hexagonal lanthanum(III) oxide in P-3m1, trigonal; r2SCAN; volume 16.4 Å³/atom [lab value: La2O3 (Ia-3): volume 18.62 Å³/atom (diffraction)]
NbMoAs2 in Pc, 2 + 2 superlattice; PBEsol; formation enthalpy -0.50 eV atom⁻¹
Fe4Pt6CoNi in P4/mmm, tetragonal, superlattice period 2 + 2; HSE06; calculated bandgap 0.00 eV
CoIr2PdSi2Ge2 in P1, triclinic, superlattice period 2 + 2; SevenNet-l3i5 (machine-learned potential); volume 14.8 Å³/atom
HfSiC2 in Pmc21; MN15-L; calculated bandgap 0.50 eV
CsAuHgTe2 in Cmme, orthorhombic; PET-OMat-S (machine-learned potential); formation enthalpy -0.50 eV atom⁻¹
GeP, sheet; r2SCAN+D3(BJ); IP 5.99 eV
Pd2Pt2NiCu3 in P4mm, tetragonal, superlattice period 1 + 1; mBEEF; magnetic moment per atom 0.22 Bohr magnetons per atom
Mg2Zn2S2SeTe in Pmm2, 1 + 1 superlattice; MS0; volume 24.3 Å³/atom
ordered Cd0.5Hg0.5S in P4/nmm, tetragonal, superlattice period 4 + 4; MS-B86bl; calculated bandgap 0.00 eV
MoPt2 in I4/mmm, tetragonal; HSE03; volume 15.0 Å³/atom [lab value: MoPt2 (Immm): volume 14.77 Å³/atom (diffraction)]
MnSeS in P-3m1, trigonal, superlattice period 4 + 4; r2SCAN+rVV10; volume 19.6 Å³/atom
MgAgHf2Zr2Pd2 in P4mm, tetragonal, superlattice period 2 + 2; MS-PBEl; electronic DOS in a window of about ±0.4 eV centered on the Fermi energy 0.548 states/eV per atom
Sr4Hg3Ga in Pmm2, orthorhombic; PBEsol; formation enthalpy -0.50 eV atom⁻¹
ordered LaCoSi1.5Ge1.5 in Pmn21, orthorhombic, superlattice period 2 + 2; r2SCAN; formation enthalpy -0.61 eV atom⁻¹
Hf2Sn in I4/mmm; HSE06; formation enthalpy -0.36 eV atom⁻¹
ordered BaMo0.5W0.5O4 in P2/c, monoclinic, superlattice period 2 + 2; r2SCAN; volumetric mass density 5.619 g/cc; ⟨dNN⟩ 1.944 Å; cell length a 5.637 Å; lattice parameter b 12.70 Å; length of lattice vector c 5.636 Å; β (conventional cell) 90.01 deg
Pd2Ga3 in P-3m1, trigonal; PBEsol; formation enthalpy -0.56 eV atom⁻¹
VCoSiGe in Pmm2, orthorhombic, superlattice period 1 + 1; PET-OMat-S (machine-learned potential); modulus of rigidity (Hill average) 93.30 GPa; isotropic Young's modulus in the Voigt–Reuss–Hill (VRH) scheme 232.2 GPa; highest zone-center phonon frequency of the computed cell 399.1 1/cm; ν_VRH 0.244; polycrystalline longitudinal sound velocity 6.420 km/s; transverse acoustic velocity vT in polycrystalline form 3.735 km/s
PtSi2 in Fm-3m; OFR2; volume 15.9 Å³/atom
Mo2Ni3Pt3 in R-3m, rhombohedral, superlattice period 2 + 2; SevenNet-l3i5 (machine-learned potential); volume 14.2 Å³/atom
ReAuGa2 in Pmma, orthorhombic; HISS; electronic DOS in a window of about ±0.4 eV centered on the Fermi energy 0.275 states/eV per atom
Pb3S2I2 in C2/m, monoclinic; PBEsol; hole effective mass (harmonic mean over directions) 0.379 m_e
Ag5Sn in Cmmm, orthorhombic; LAK; calculated bandgap 0.00 eV
α-molybdenum diboride in P6/mmm, hexagonal; TPSS; electronic DOS in a window of about ±0.4 eV centered on the Fermi energy 0.493 states/eV per atom
Dy2VAsO8 in I-4m2, 1 + 1 superlattice; MACE-MPA-0 (machine-learned potential); θD from elastic constants 418.0 K
Gd4BiSbO4 in Pmmn, orthorhombic, superlattice period 2 + 2; PBEsol; volume 19.9 Å³/atom
CaMg2S3 in P-3m1, trigonal; LDA; hole effective mass (harmonic mean over directions) 0.488 m_e
MgZrCo2Ni2 in P-4m2, tetragonal, superlattice period 2 + 2; HSE06 (remark: doubtful: the cells may be in different spin or electronic states, so their differences needn't come from the stated change); magnetic moment per atom 0.46 Bohr magnetons per atom
WZ gallium(III) arsenide; MACE-MPA-0 (machine-learned potential); volume 23.7 Å³/atom [lab value: GaAs (F-43m): volume 22.59 Å³/atom (diffraction)]
VCrB2 in C2/m, monoclinic, superlattice period 4 + 4; r2SCAN; volumetric mass density 6.015 g/cc; ⟨dNN⟩ 1.971 Å; cell length a 7.919 Å; lattice parameter b 2.972 Å; length of lattice vector c 11.69 Å; β (conventional cell) 90.05 deg
ordered Mg0.5Cd0.5Te0.5Se0.5 in P4mm, tetragonal, superlattice period 2 + 2; r2SCAN; electronic DOS in a window of about ±0.4 eV centered on the Fermi energy 0.115 states/eV per atom